Computed values

PW91 predicts that Ga2AlN3 [P3m1] (at 3 GPa) has a hole effective mass (harmonic mean over directions) of 0.621 m0.
PBEsol gives TiTaO4 [Cmmm, No. 65] (+1% biaxial strain in (100), no Poisson relaxation) a net magnetic moment μ of 0.11 μB/atom.
PBEsol gives Hg2PH [R3m, No. 160] an enthalpy of formation of 0.41 eV atom⁻¹.
r²SCAN+rVV10 gives Hf2SnGeO8 [Immm, No. 71] (-2.4% biaxial strain in (001), no Poisson relaxation) a hole effective mass (harmonic mean over directions) of 1.609 m0, an E_strain of 30.92 meV per atom and a mean in-plane normal stress in the tension-positive convention of -18.44 GPa.
PBE+D3(BJ) predicts that InGaSeTe [P-3m1] (+1% biaxial strain in the (0001) plane) (remark: without LO-TO splitting) has a highest-frequency Γ mode without LO–TO splitting of 244 cm-1.
PBE gives La2Co6Ge3 [P-62m, No. 189] an enthalpy of formation of -0.26 eV atom⁻¹.
PBE predicts that MnFe3Pd4 [I4/mmm, No. 139] has a net magnetic moment μ of 1.75 μB/atom.
PBEsol predicts that ScB3O6 [C2, No. 5] has a computed Eg (direct) of 4.457 eV.
r²SCAN+D3(BJ) gives MgI2 [P4_2/nmc, No. 137] an effective mass of electrons of 0.30 m0.
MACE-MPA-0 (machine-learned potential) gives EuCo2Al9 [P6/mmm] (+1.5% uniaxial strain along [1-100]) a volume per atom of 17.5 A^3/atom. Experimentally, unstrained EuCo2Al9 (P6/mmm) has a volume of 17.40 Å³/atom (293 K, diffraction).
PBE gives AgAlSSe [Cc, No. 9] (biaxially strained by -0.75% in the (010) plane) a computed electronic band gap of 1.48 eV.
MACE-MPA-0 (machine-learned potential) predicts that KErH2 [P-3m1, No. 164] (remark: without LO-TO splitting) has a highest-frequency Γ mode without LO–TO splitting of 1173 cm-1.
PET-OMat-S+D3(BJ) (machine-learned potential) predicts that LuScCl6 [R3] has a c44 of 4.78 GPa.
RPBE predicts that paraelectric LiNbO3 [R-3c, No. 167] has a computed Eg (direct) of 2.572 eV. Measurements on LiNbO3 (R3c) find a smallest direct gap of 3.9 eV (single crystal, 298 K, direct transition).
LDA gives CuPdNiGa [F-43m, No. 216] (P = 10 GPa) a computed electronic band gap of 0.00 eV.
PBEsol gives Sr2HfTiO6 [P4/mmm, No. 123] an effective mass of electrons of 0.61 m0.
PET-OMat-S (machine-learned potential) predicts that Ta2AgAl [Pmmm, No. 47] has an enthalpy of formation of 0.04 eV atom⁻¹.
PBE+D3(BJ) gives HfSn3S2Se6 [P3m1] a unit-cell parameter a of 3.768 angstrom, a unit-cell edge length c of 23.98 angstrom, a density of 6.039 g/cm³ and an average nearest-neighbor distance ⟨dNN⟩ of 2.668 angstrom.
PBE predicts that VAlS3 [R32] has a net magnetic moment μ of 0.40 μB/atom.
SevenNet-l3i5 (machine-learned potential) predicts that Ag3Cu3Sn2 [Pmm2, No. 25] ([010]–[001] shear strain: +3%) has an E_strain of 0.646 meV per atom and a shear stress τ of 0.408 GPa.
r²SCAN+D3(BJ) predicts that CdZnTe2 [P3m1, No. 156] (remark: doubtful: it includes the strain energy of another functional's geometry) has an enthalpy of formation of -0.50 eV atom⁻¹.
SevenNet-0 (machine-learned potential) predicts that Cd3Zn3S5Se [Pmm2] has a volume per atom of 19.3 A^3/atom.
PET-OMat-S (machine-learned potential) predicts that Fe2CoSi [P4/mmm, No. 123] has a volume per atom of 11.2 A^3/atom.
r2SCAN predicts that KVOSe [Pmm2, No. 25] has a D(E) averaged from about 0.2 eV below to about 0.2 eV above EF of 0.257 states/eV per atom, an average vF of 3.128 10⁵ m/s, a spin polarization P close to the Fermi level of 99.85 % and a largest on-site spin moment of 1.945 μB.
SevenNet-l3i5 (machine-learned potential) gives In2GeSiO7 [Cm, No. 8] (uniaxial strain ∥ [010]: +2%, transverse dimensions constant) an E_strain of 2.947 meV per atom and a uniaxial stress (tension positive) of 3.622 GPa.
r2SCAN gives TiV2NbO8 [Pm] a D(E) averaged from about 0.4 eV below to about 0.4 eV above EF of 0.217 states/eV per atom, a spin polarization P close to the Fermi level of 96.59 % and a largest on-site spin moment of 1.407 μB.
TPSS predicts that KMgYN2 [P-4m2, No. 115] (P = 3 GPa) has an effective mass of electrons of 0.33 m0.
GFN1-xTB (tight binding) gives Zr2S3Se [R3m, No. 160] (remark: doubtful: it relaxed to a cell whose proportions differ from the given one's by over 8%) a volume per atom of 21.7 A^3/atom.
PBE+D3(BJ) gives CdHgS2 [P3m1, No. 156] a volume per atom of 25.7 A^3/atom.
PBEsol gives YScIn2N4 [Pmmm, No. 47] (uniaxial strain ∥ [001]: +1%) a longest center-to-vertex distance in the N coordination polyhedron of 2.402 angstrom and an average transverse strain of -0.211 %.
PBEsol predicts that FeCo5 [Cm, No. 8] ([001]–[010] shear strain: +1.8%) has a D(E) averaged from about 0.2 eV below to about 0.2 eV above EF of 0.929 states/eV per atom, a spin polarization P close to the Fermi level of -52.11 %, a largest on-site spin moment of 2.395 μB, an E_strain of 0.909 meV per atom and a shear stress τ of 1.545 GPa.
PBE predicts that B32 NaTl (+3% biaxial strain in (110), no Poisson relaxation) has a D(E) averaged from about 0.2 eV below to about 0.2 eV above EF of 0.476 states/eV per atom, an average vF of 6.317 10⁵ m/s, an E_strain of 6.318 meV per atom and a mean in-plane normal stress in the tension-positive convention of 1.097 GPa.